Computed values

Calculations on AlGa3N4 (space group Amm2, no. 38) with N12 yield a hole mass (harmonic mean over directions) of 0.733 m_e.
With LDA, we obtain for NbTe2 (space group P63/mmc, no. 194) (-1% isotropic strain within the (0001) plane) a density of states within about 0.4 eV of the Fermi level of 0.668 states/eV per atom.
Calculations on Y4SnGeSe2 (space group P2/m, no. 10) (using the Sc4SnGeSe2 cell parameters) with r²SCAN yield a density of states within about 0.2 eV of the Fermi level of 0.235 states/eV per atom.
Calculations on CuAlSiO4 (space group I-4, no. 82) with RPA@r²SCAN (remark: doubtful: it includes the strain energy of another functional's geometry) yield an energy of formation of -2.55 eV/atom.
With EAM (force field), we obtain for W2CoAl3 (space group R-3m) (remark: doubtful: it relaxed to a cell whose proportions differ from the given one's by over 8%) a volume of 15.3 Å³/atom.
Calculations on Mn5Fe (space group Cm) (+1.6% biaxial strain in the (100) plane, other dimensions held) with PET-OMat-S (machine-learned potential) yield an energy relative to the unstrained cell of 7.030 meV/atom and a mean in-plane stress, positive in tension of 6.185 GPa.
Calculations on TaV2CrN4 (space group R3m, no. 160) with PET-OMat-S (machine-learned potential) yield an elastic constant C44 of 145.9 GPa, a Poisson's ratio (Hill average) of 0.314, a longitudinal speed of sound in a polycrystal of 6.840 km/s, a transverse speed of sound in a polycrystal of 3.561 km/s and an elastic Debye temperature of 563.7 K.
Calculations on C18H10Cl2 (space group P-1, no. 2) (external pressure of 4 GPa) with rVV10 yield a lowest optical phonon at the zone centre (negative if imaginary) of 31.83 cm⁻¹.
With r²SCAN, we obtain for wolframite InTaO4 (space group P2/c, no. 13) (+2% isotropic strain within the (010) plane) a median energy of the optical transitions of 8.015 eV, an energy relative to the unstrained cell of 8.743 meV/atom and a mean in-plane stress, positive in tension of 5.963 GPa.
Calculations on RuC (space group Immm, no. 71) with r²SCAN yield a volume of 10.6 Å³/atom.
Calculations on hexagonal close-packed Ni (-1% isotropic strain within the (10-10) plane) with LDA yield a net moment of 0.58 μB/atom. In the lab, unstrained Ni (Fm-3m) shows a saturation moment per atom of 0.606 μB (at absolute zero).
Calculations on ScAlO3 (space group R-3c) with HSE06 yield an energy of formation of -3.37 eV/atom.
With PBEsol, we obtain for NpMn2Si2 (space group I4/mmm, no. 139) a density of states within about 0.2 eV of the Fermi level of 1.750 states/eV per atom, a spin polarisation near the Fermi level of 72.84 % and a largest spin moment on one atom of 3.123 μB.
With MACE-MPA-0 (machine-learned potential), we obtain for Y2CrRu2 (space group Immm, no. 71) (remark: doubtful: it relaxed to a cell whose proportions differ from the given one's by over 8%; without LO-TO splitting) a top optical phonon of 163 cm-1.
Calculations on WAlO4 (space group Immm, no. 71) (external pressure of 15 GPa) with PBEsol (remark: doubtful: the cells may differ in a second way, such as a distortion that only some of them made, so their differences needn't come from the stated change) yield a volume of 9.6 Å³/atom. In experiments on WAlO4 (C2/m) at ambient pressure, the volume is 9.78 Å³/atom (diffraction).
Calculations on In2AlP2As (space group P3m1) with PET-OMat-S (machine-learned potential) yield a volume of 25.4 Å³/atom.
With LDA, we obtain for NpRh2Ge2 (space group I4/mmm, no. 139) (under uniaxial strain of +4.5% in the [001] direction) a net moment of 0.81 μB/atom.
With r²SCAN+rVV10, we obtain for VMnFeMg (space group P42/mmc, no. 131) (remark: doubtful) a net moment of 0.90 μB/atom.
With r²SCAN, we obtain for Rh5Ni (space group P4/mmm, no. 123) a density of states within about 0.2 eV of the Fermi level of 1.392 states/eV per atom.
With HSEsol, we obtain for RhRu5 (space group Cmmm, no. 65) a density of states within about 0.2 eV of the Fermi level of 0.740 states/eV per atom.
Calculations on RuCo3GeSi3 (space group R3, no. 146) ((0001) in-plane biaxial strain of -3%, no out-of-plane cell relaxation) with LDA yield a net moment of 0.00 μB/atom.
Calculations on Co2NiAg3 (space group P3m1) (+1% biaxial strain in the (0001) plane) with PBEsol (remark: doubtful) yield an energy relative to the unstrained cell of 2.661 meV/atom.
With HSE06, we obtain for KNaBeGeI6 (space group R3, no. 146) a theoretical smallest direct gap of 3.948 eV and a hole mass (harmonic mean over directions) of 2.260 m_e.
Calculations on Y2Mn3CoGe4 (space group P-4m2, no. 115) with PET-OMat-S (machine-learned potential) yield a bulk modulus of 105 GPa.